| compound | symmetry | case | method | calculated band gap [eV] | experiment |
|---|---|---|---|---|---|
| ordered Ca2Mg0.5Cd0.5PAs | Cm, monoclinic | - | HSE06 | 2.0 | - |
| Cd2Ga8Sb8TeS | Pm | - | HSE06 | 0.7 | - |
| MgBiS2Br | C2/m | (100) surface, 6.3 Å film | r2SCAN | 1.6 | - |
| Al5Ni3PtRu(110) surface | P4mm, tetragonal | 8.4 Å thick | vdW-DF2 | 0.0 | - |
| ilmenite-type SnTiO3 | R-3 | sheet, 2 layers | rVV10+U | 1.6 | bulk SnTiO3 (R-3): band gap = 1.82 eV (powder, diffuse reflectance) |
| Y4O2I3Br | Cm | - | rev-vdW-DF2 | 0.0 | - |
| ordered Cd0.25Hg0.25Zn0.5S0.75Se0.25 | Cm, monoclinic | - | TPSSh | 1.6 | - |
| ScSbTe(100) surface | I4/mmm, tetragonal | 6.2 Å thick | WC | 0.0 | - |
| NbZr2ScC4 | Imma, orthorhombic | - | HSE12s+SOC | 0.0 | - |
| ordered Cd0.5Hg0.5S0.5Se0.5(11-20) surface | P3m1, trigonal | 10.6 Å thick | HSE06 | 1.8 | - |
| GaZnSc2 | - | (110)-cut slab, approximately 9 Å thick, with Au on the outermost Ga sites | HSE06 | 0.0 | - |
| Y2CaAs2(100) surface | P4/mbm, tetragonal | 7.8 Å thick | optB88-vdW | 0.0 | - |
| Fe8Sn | I4/mmm | (001) surface, 7.1 Å film | PBEsol | 0.0 | - |
| Co2La3Si2N3 | I4/mmm, tetragonal | - | PBEsol | 0.0 | - |
| ordered PtS0.25SeTe0.75 | Pm, monoclinic | freestanding sheet, layer number N = 1 | HISS | 1.0 | - |
| Sn4Co(010) surface | Ccce, orthorhombic | 23.0 Å thick | HSE06 | 0.0 | - |
| BaZrO3 (BZO) | R-3c, rhombohedral | (11-20) surface, 5.9 Å thick | HISS | 5.4 | bulk BaZrO3 (cubic perovskite, Pm-3m): band gap = 5.33 eV |
| SnAg2Te3(010) surface | Fdd2, orthorhombic | 20.3 Å thick | HISS | 0.9 | bulk SnAg2Te3 (phase not stated): band gap = 0.08 eV (electrical) |
| Zn3SiGe2P6 | C2, monoclinic | - | HSE06 | 1.1 | - |
| ZnO (zinc(II) oxide) | R3m, rhombohedral | - | PBEsol | 0.7 | ZnO (P63mc): band gap = 3.37 eV (powder, 10 K, photoluminescence) |
| ordered Mg0.5Hg0.5Se0.125S0.125Te0.75 | Cm, monoclinic | - | r2SCAN-L | 0.0 | - |
| IrV3Zr2(10-10) surface | P63/mmc, hexagonal | 13.3 Å thick | r2SCAN+SOC | 0.0 | - |
| InZn2La | - | (001)-cut slab, ≈8-Å-thick layer, indices in the ordered crystal's lattice basis | LDA | 0.0 | - |
| Pt8V(110) surface | I4/mmm, tetragonal | 5.9 Å thick | PBEsol | 0.0 | - |
| Cu5Ag(110) surface | P4/mmm, tetragonal | 3.7 Å thick | r2SCAN+SOC | 0.0 | - |
| PdCo(10-11) surface | R-3m, rhombohedral | 9.1 Å thick | HSE12s | 0.0 | bulk Pd0.5Co0.5 (alloy): band gap = 0 eV (metallic, no gap) |
| ZrNiGeAs(100) surface | P4/nmm, tetragonal | 3.7 Å thick | GAM | 0.0 | - |
| CuNi3(010) surface | C2/m, monoclinic | 4.9 Å thick | HSE06 | 0.0 | - |
| AlSiSe | C2/m, monoclinic | - | HSE06 | 1.9 | - |
| VTiNb2S8 | Cmmm, orthorhombic | - | MS0 | 0.0 | - |
| IrV5(010) surface | Cmmm, orthorhombic | 12.5 Å thick | HSE06 | 0.0 | - |
| Sc4S3 | Cmmm, orthorhombic | - | LDA | 0.0 | - |